{"compound": "CaVS₃", "space_group": "P4mm", "method": "SevenNet-0 (machine-learned potential)", "remark": "doubtful: it relaxed to a cell whose proportions differ from the given one's by over 8%", "formation energy [eV per atom]": -1.17}
{"compound": "β-In₂Se₃", "experiment": "In2Se3 (hexagonal): formation enthalpy -326 kJ/mol, or -0.676 eV/atom", "method": "r²SCAN+rVV10", "remark": "doubtful: it includes the strain energy of another functional's geometry", "formation energy [eV per atom]": -0.65}
{"compound": "Ba₂Mn₂Sb₃Bi", "space_group": "I4mm", "system": "(001)-plane biaxial strain: +3%, cell clamped out of plane", "method": "DFT-PBE", "largest spin moment on one atom [μB]": 3.897, "energy relative to the unstrained cell [meV/atom]": 14.84, "mean in-plane stress, positive in tension [GPa]": 2.416}
{"compound": "zinc-blende InSb", "space_group": "F-43m", "experiment": "bulk modulus 47.4 GPa (zincblende)", "method": "r²SCAN+rVV10", "bulk modulus [GPa]": 45}
{"compound": "WSeTe", "space_group": "P6₃mc", "system": "uniaxial [112̄0] strain of +1%", "method": "PBE+D3(BJ)", "volume [Å³ per atom]": 22.1}
{"compound": "CaZn₂N₂", "space_group": "P3̄m1", "method": "PET-OMAD-S (machine-learned potential)", "volume [Å³ per atom]": 12.1}
{"compound": "LiInO₂", "space_group": "P4/nmm", "system": "+1.5% equibiaxial strain in (001)", "method": "DFT (LDA)", "energy relative to the unstrained cell [meV/atom]": 2.715, "mean in-plane stress, positive in tension [GPa]": 2.570}
{"compound": "ZrTiSi₂", "space_group": "P2₁/m", "system": "+0.5% equibiaxial strain in (010)", "method": "MACE-MPA-0 (machine-learned potential)", "energy relative to the unstrained cell [meV/atom]": 0.705, "mean in-plane stress, positive in tension [GPa]": 1.380}
{"compound": "SmSbTe", "space_group": "P4/nmm", "system": "shear strain of +2.25% between the [110] and [001] directions", "method": "DFT-r2SCAN", "density of states within about 0.2 eV of the Fermi level [states/eV per atom]": 0.982, "spin polarisation near the Fermi level [%]": 56.70, "largest spin moment on one atom [μB]": 5.156}
{"compound": "Ge₂S₃Se", "space_group": "P3m1", "method": "DFT-PBE", "remark": "doubtful: it includes the strain energy of another functional's geometry", "formation energy [eV per atom]": -0.16}
{"compound": "L12 ScPd₃", "method": "DFT-r2SCAN", "bulk modulus [GPa]": 161}
{"compound": "Bi₂Se₃", "system": "two-dimensional (2D) nanosheet", "method": "DFT-PBEsol", "mean in-plane Young's modulus of the sheet [N/m]": 61.60}
{"compound": "Pb₂HfTiO₆", "space_group": "Amm2", "method": "DFT-PBE", "formation energy [eV per atom]": -2.45}
{"compound": "AlTaO₄", "space_group": "Cmmm", "experiment": "AlTaO4 (C2/m): volume 11.73 Å³/atom (diffraction)", "method": "DFT-r2SCAN", "volume [Å³ per atom]": 10.3}
{"compound": "K₂PbCuCl₆", "space_group": "Fm3̄m", "system": "pressure: 1.5 GPa", "method": "DFT-PBEsol", "remark": "doubtful", "density of states within about 0.2 eV of the Fermi level [states/eV per atom]": 0.151}
{"compound": "SnBi₄Te₇", "space_group": "P3̄m1", "system": "+1.5% equibiaxial strain in (0001)", "method": "r²SCAN+rVV10", "calculated band gap [eV]": 0.43}
{"compound": "W₂IrPt", "space_group": "Pmm2", "system": "-0.75% equibiaxial strain in (100)", "method": "WC", "density of states within about 0.2 eV of the Fermi level [states/eV per atom]": 0.492, "mean Fermi velocity [10⁵ m/s]": 5.159}
{"compound": "MnFe2Pt2Co7", "space_group": "Pmm2", "method": "MACE-MPA-0 (machine-learned potential)", "volume [Å³ per atom]": 12.2}
{"compound": "MgHgZn₂S₄", "space_group": "P3m1", "system": "-1.2% equibiaxial strain in (0001)", "method": "HSE06@PBE", "calculated smallest direct gap [eV]": 1.847}
{"compound": "CoPt₂NiSi₄", "space_group": "Pm", "method": "DFT-PBEsol", "formation energy [eV per atom]": -0.70}
{"compound": "SnC3", "space_group": "Pmm2", "method": "PBE+D3(BJ)", "density of states within about 0.2 eV of the Fermi level [states/eV per atom]": 0.136}
{"compound": "BaSrZr₂O₆", "space_group": "P4/mmm", "method": "DFT-r2SCAN", "remark": "doubtful", "hole mass (harmonic mean over directions) [m_e]": 1.238}
{"compound": "hcp Ta", "experiment": "Ta (Im-3m): density 16.6 g/cm³ (bulk)", "method": "DFT-PBE", "density [g/cm³]": 16.05, "mean distance to the nearest neighbour [Å]": 2.900, "lattice constant a [Å]": 2.900, "lattice constant c [Å]": 5.140, "shortest distance from Ta to another atom [Å]": 2.900}
{"compound": "SnGeSb₂Te₅", "space_group": "Cm", "system": "uniaxial [001] strain of -1%", "method": "DFT-PBE", "calculated band gap [eV]": 0.00}
{"compound": "TaNbN₂", "space_group": "Pmma", "method": "DFT-PBEsol", "formation energy [eV per atom]": -1.29}
{"compound": "Cd2SSe", "space_group": "P4/mmm", "system": "+1.6% uniaxial strain along [001], other dimensions held", "method": "HSEsol", "calculated band gap [eV]": 0.25}
{"compound": "SnGe₂Si₃N₈", "space_group": "C2", "system": "(001)-plane biaxial strain: -2.4%, cell clamped out of plane", "method": "DFT-r2SCAN", "energy relative to the unstrained cell [meV/atom]": 22.94, "mean in-plane stress, positive in tension [GPa]": -13.96}
{"compound": "Na₃Fe₂O₄", "space_group": "Cmcm", "method": "DFT-r2SCAN", "net magnetic moment [μB per atom]": 0.11}
{"compound": "BaCaZr2O6", "space_group": "P4/mmm", "system": "on the lattice of BaSrZr2O6", "method": "DFT-PBE", "mean distance to the nearest neighbour [Å]": 2.261, "mean distance from the Ca site to its 12 nearest neighbours [Å]": 2.931}
{"compound": "WTaSiN", "space_group": "Pmm2", "method": "DFT-PBE", "volume [Å³ per atom]": 13.4}
{"compound": "WSSe", "space_group": "P3̄m1", "system": "+2% equibiaxial strain in (0001)", "experiment": "WSSe (P3m1): optical gap 1.9 eV (film, 1 layer, 0 K, photoluminescence)", "method": "DFT-PBEsol", "remark": "doubtful: the gap is so narrow that the bands may be crossed or inverted", "calculated band gap [eV]": 0.12}
{"compound": "HfZr2CN2", "space_group": "C2", "method": "PET-OMat-S (machine-learned potential)", "volume [Å³ per atom]": 12.3}